Computed values

* SrCuMnGe2 (I-4m2), +2% uniaxial strain along [001]: DFT-PBEsol cell length a 4.183 Å, lattice constant c 10.65 Å, density 6.264 g/cm^3, mean nearest-neighbor separation 2.622 Å, distance from manganese to the closest atom in its first coordination shell 2.464 Å, distance from manganese to the furthest atom in its first coordination sphere 2.464 Å
* MoB3 (R-3m): DFT-r2SCAN cell length a 5.209 Å, lattice constant c 9.362 Å, density 5.815 g/cm^3, mean nearest-neighbor separation 1.872 Å
* Cu3AgIn5 (I-4m2): DFT-r2SCAN cell length a 4.417 Å, lattice constant c 18.64 Å, density 7.966 g/cm^3, mean nearest-neighbor separation 2.676 Å, distance from silver to the closest atom in its first coordination shell 2.689 Å, distance from silver to the furthest atom in its first coordination sphere 3.123 Å
* InGa2TeSe2, 2D form: DFT-r2SCAN cell length a 3.954 Å, b-axis length 20.57 Å, mean nearest-neighbor separation 2.538 Å, vertical distance between the top and bottom atoms 5.323 Å, distance from tellurium to the closest atom in its first coordination shell 2.635 Å, distance from tellurium to the furthest atom in its first coordination sphere 2.801 Å
* Ti2NbVSi4 (Pmmm): DFT-r2SCAN cell length a 3.517 Å, b-axis length 4.382 Å, lattice constant c 7.465 Å, density 5.080 g/cm^3, mean nearest-neighbor separation 2.543 Å
* strontium ferromolybdate (P4/mmm): DFT-r2SCAN (remark: doubtful) cell length a 5.602 Å, lattice constant c 3.945 Å, density 5.673 g/cm^3, mean nearest-neighbor separation 2.113 Å [experiment: Sr2FeMoO6 (double perovskite, P4/mmm): density 5714 kg/m³, or 5.714 g/cm³]
* Mn2Ag5Ga (P2/m): DFT-PBEsol cell length a 5.685 Å, b-axis length 3.944 Å, lattice constant c 11.39 Å, density 9.347 g/cm^3, mean nearest-neighbor separation 2.775 Å, β angle of the conventional unit cell 90.01 deg
* Sc5Pt4Li (P4/mmm), -2.4% biaxial strain in the (001) plane: DFT-r2SCAN cell length a 3.292 Å, lattice constant c 16.76 Å, density 9.255 g/cm^3, mean nearest-neighbor separation 2.828 Å, distance from lithium to the closest atom in its first coordination shell 3.006 Å, distance from lithium to the furthest atom in its first coordination sphere 3.411 Å
* LaScCu2Ni2 (P-3m1): DFT-r2SCAN cell length a 4.152 Å, lattice constant c 6.991 Å, density 6.816 g/cm^3, mean nearest-neighbor separation 2.591 Å
* CmPt2 (Fd-3m), +0.5% uniaxial strain along [111]: DFT-PBEsol cell length a 7.635 Å, density 19.02 g/cm^3, mean nearest-neighbor separation 2.851 Å, distance from platinum to the closest atom in its first coordination shell 2.694 Å, distance from platinum to the furthest atom in its first coordination sphere 2.705 Å, mean lateral strain ε_lat -0.131 %
* SrCu4Sn2 (I4/mcm): DFT-PBEsol cell length a 8.089 Å, lattice constant c 7.728 Å, density 7.609 g/cm^3, mean nearest-neighbor separation 2.639 Å [experiment: a = 8.176, c = 7.799 Å (single crystal, diffraction)]
* Pb3SnS2Se2 (Pmm2), +1% uniaxial strain along [100]: DFT-HSE06 cell length a 4.295 Å, b-axis length 6.046 Å, lattice constant c 8.544 Å, density 7.204 g/cm^3, mean nearest-neighbor separation 2.937 Å, distance from lead to the closest atom in its first coordination shell 2.956 Å
* Ba2TlNbO6 (R-3), -0.8% uniaxial strain along [0001]: DFT-HSE06 cell length a 5.958 Å, lattice constant c 14.38 Å, density 7.529 g/cm^3, mean nearest-neighbor separation 2.163 Å, distance from niobium to the closest atom in its first coordination shell 1.978 Å, distance from niobium to the furthest atom in its first coordination sphere 1.978 Å
* C16H16N2S4 (P-1): HSE06+D3 cell length a 5.922 Å, b-axis length 8.240 Å, lattice constant c 9.152 Å, density 1.455 g/cm^3, mean nearest-neighbor separation 1.199 Å, distance from sulfur to the closest atom in its first coordination shell 1.637 Å
* GaB4AsSb4 (Cm), -3.6% biaxial strain in the (001) plane: DFT-r2SCAN cell length a 12.02 Å, b-axis length 3.624 Å, lattice constant c 9.335 Å, density 6.208 g/cm^3, mean nearest-neighbor separation 2.208 Å, distance from arsenic to the closest atom in its first coordination shell 2.063 Å
* Y4Au4SiGe3 (Cm), -1.2% biaxial strain in the (010) plane: DFT-r2SCAN cell length a 16.62 Å, b-axis length 4.429 Å, lattice constant c 7.506 Å, density 9.361 g/cm^3, mean nearest-neighbor separation 2.694 Å, distance from silicon to the closest atom in its first coordination shell 2.509 Å
* CdMgSe2 (P3m1): DFT-r2SCAN cell length a 4.279 Å, lattice constant c 27.80 Å, density 4.440 g/cm^3, mean nearest-neighbor separation 2.599 Å, distance from magnesium to the closest atom in its first coordination shell 2.574 Å, distance from magnesium to the furthest atom in its first coordination sphere 2.591 Å
* Ti5In2N3 (R-3m): DFT-r2SCAN cell length a 3.064 Å, lattice constant c 49.36 Å, density 6.345 g/cm^3, mean nearest-neighbor separation 2.267 Å
* tellurium (P3121), +1.2% uniaxial strain along [0001]: DFT-HSE06 cell length a 4.612 Å, lattice constant c 5.871 Å, density 5.877 g/cm^3, mean nearest-neighbor separation 2.801 Å, distance from tellurium to the closest atom in its first coordination shell 2.801 Å, distance from tellurium to the furthest atom in its first coordination sphere 2.801 Å [experiment: unstrained Te (P3121): a = 4.45, c = 5.91 Å (298 K); unstrained Te (hexagonal (trigonal symmetry), P3121): density 6.24 g/cm³ (298 K)]
* Hf3Co2Ni2Si5 (Pmm2), at 4 GPa: DFT-r2SCAN cell length a 3.930 Å, b-axis length 7.984 Å, lattice constant c 5.669 Å, density 8.506 g/cm^3, mean nearest-neighbor separation 2.358 Å, distance from silicon to the closest atom in its first coordination shell 2.279 Å
* C16H11ClO (P1), +0.5% biaxial strain in the (001) plane: r2SCAN+D3(BJ) cell length a 3.840 Å, b-axis length 6.464 Å, lattice constant c 12.03 Å, density 1.463 g/cm^3, mean nearest-neighbor separation 1.168 Å, distance from chlorine to the closest atom in its first coordination shell 1.735 Å [experiment: C16H11ClO (P1): a = 3.865, b = 6.523, c = 12.17 Å (single crystal, 100 K, single-crystal X-ray diffraction, on the paper's own axes)]
* CuMoFe2Pt4 (P4/mmm), +1.5% biaxial strain in the (001) plane: DFT-PBEsol cell length a 2.757 Å, lattice constant c 14.65 Å, density 15.68 g/cm^3, mean nearest-neighbor separation 2.653 Å, distance from molybdenum to the closest atom in its first coordination shell 2.755 Å, distance from molybdenum to the furthest atom in its first coordination sphere 2.757 Å
* In4BNP4 (R3m), -1.2% uniaxial strain along [0001]: DFT-r2SCAN cell length a 3.875 Å, lattice constant c 47.61 Å, density 4.892 g/cm^3, mean nearest-neighbor separation 2.265 Å, distance from boron to the closest atom in its first coordination shell 1.931 Å, distance from boron to the furthest atom in its first coordination sphere 1.931 Å
* thorium nitride fluoride (R-3m): DFT-HSE06 cell length a 3.997 Å, lattice constant c 20.31 Å, density 9.399 g/cm^3, mean nearest-neighbor separation 2.434 Å [experiment: a = 4.009, c = 20.239 Å]